{"compound": "Cu3PSe2S2", "space_group": "Pmn2_1", "method": "DD-r²SCANH with spin-orbit coupling", "calculated band gap [eV]": 1.44}
{"compound": "ordered Mg0.25Cd0.5Zn0.25S", "space_group": "I-4", "method": "DFT-HSE06", "calculated band gap [eV]": 2.94}
{"compound": "Ba4Ag4Si2Te9", "space_group": "Pbam", "method": "DFT-HSE06", "calculated band gap [eV]": 0.97}
{"compound": "MgIn2N2", "space_group": "R-3m", "method": "DFT-HSE06", "calculated band gap [eV]": 1.05}
{"compound": "TiMo", "space_group": "Cmmm", "method": "revTPSS", "calculated band gap [eV]": 0.00}
{"compound": "TaNiB", "space_group": "Cmcm", "method": "DFT-r2SCAN", "calculated band gap [eV]": 0.00}
{"compound": "Sr2OTe", "space_group": "P4/nmm", "method": "DFT-HSE06", "calculated band gap [eV]": 2.84}
{"compound": "Al2Si2O7", "space_group": "C2/c", "method": "DFT-HSE06", "calculated band gap [eV]": 7.20}
{"compound": "Ag2BeGeS4", "space_group": "I-4", "method": "TASK", "calculated band gap [eV]": 2.63}
{"compound": "K8As2Te", "space_group": "Immm", "method": "r²SCAN+rVV10", "calculated band gap [eV]": 0.91}
{"compound": "cubic spinel AgIn5S8", "space_group": "F-43m", "method": "DD-r²SCANH with spin-orbit coupling", "calculated band gap [eV]": 1.30, "experimental value": "AgIn5S8 (alloy, Fd-3m): band gap = 1.79 eV (300 K, optical absorption edge)"}
{"compound": "Dy2CO", "space_group": "R-3m", "method": "DFT-HSE06", "remark": "4f levels left out", "calculated band gap [eV]": 0.17}